Computed values

Within HSE, Cd4STe3 (space group R3m) is found to have a calculated minimum direct band gap of 1.118 eV.
Within HSE06+D3(BJ), C8H4N2S2 (space group P2_1/c) (at a pressure of 2 GPa) is found to have a calculated minimum direct band gap of 3.633 eV and a hole conductivity effective mass (directional harmonic mean) of 1.873 m₀.
CsH3Cu2S2O10 (space group C2/m) was studied in HSE (remark: doubtful: the k-points may have missed a band edge, or a crossing of bands), where its calculated minimum direct band gap equals 0.162 eV.
Within HSE, HfZrO4 (space group Cmmm) is found to have a calculated minimum direct band gap of 5.339 eV, a polycrystalline shear modulus in the Voigt-Reuss-Hill approximation of 107.8 GPa, a Hill-averaged Young's modulus of 278.9 GPa, a Voigt-Reuss-Hill Poisson ratio ν_VRH of 0.294, a polycrystalline longitudinal elastic wave velocity vl of 7.089 km s⁻¹ and a shear sound speed (polycrystalline) of 3.830 km s⁻¹.
KBrCl6 (space group C2/m) ([100]–[010] shear strain: +1.5%) was studied in GGA-PBEsol (remark: doubtful: it relaxed to a cell whose proportions differ from the given one's by over 8%), where its calculated minimum direct band gap equals 1.786 eV.
Within BEEF-vdW, Pt3PdS8 (space group R-3m) is found to have a calculated minimum direct band gap of 0.838 eV.
AlTaO4 (aluminum tantalate) (space group P1) (at the lattice parameters of GaTaO4) was studied in HSE, where its calculated minimum direct band gap equals 4.627 eV.
Ag2AlGaS4 (space group I-42m) was studied in GGA-PBEsol, where its calculated minimum direct band gap equals 0.976 eV.
Within GW (G₀W₀@r2SCAN), SbInO3 (space group Pnma) (+1.2% shear strain between [010] and [001]) is found to have a calculated minimum direct band gap of 3.058 eV.
When InP (P63mc) is measured, the band gap is 1.42 eV (nanostructure, 300 K, photoluminescence). wurtzite indium phosphide was studied in RS-DDH, where its calculated minimum direct band gap equals 1.216 eV.
Na4Y2ScInS8 (space group C2/m) was studied in LDA, where its calculated minimum direct band gap equals 0.990 eV.
Within r²SCAN, Sr2GeO2Te2 (space group C2/m) (at a pressure of 1.5 GPa) is found to have a calculated minimum direct band gap of 1.017 eV.
CdSn2ZnO4 (space group Imm2) (at the lattice parameters of MgSn2ZnO4) was studied in r2SCAN+D3(BJ), where its calculated minimum direct band gap equals 1.030 eV.
Within GGA-PBEsol, C6H28N6S6Sn2 (space group P-1) is found to have a calculated minimum direct band gap of 2.777 eV.
Sn3PtS7Te (space group R3m) (+2% [0001] uniaxial strain) was studied in HSE, where its calculated minimum direct band gap equals 1.194 eV, its hole conductivity effective mass (directional harmonic mean) equals 0.854 m₀, its E_strain equals 2.854 meV atom⁻¹ and its uniaxial stress (+ tensile, − compressive) equals 1.942 GPa.
Within HSE, a freestanding sheet of ScAlCl6 is found to have a calculated minimum direct band gap of 5.384 eV.